First-principles data

compound; symmetry; method; remark; result; measured
Pb3SnTe4; R-3m; DFT (PBEsol); without LO-TO splitting; maximum zone-center phonon frequency (no LO-TO splitting) 127 cm^-1; Sn0.25Pb0.75Te (alloy, Fm-3m): highest zone-centre phonon = 35.7 cm⁻¹ (film, 300 K, infrared reflectivity)
AgRhS2; R-3m; SOGGA; -; formation energy from the elements -0.37 eV/atom; -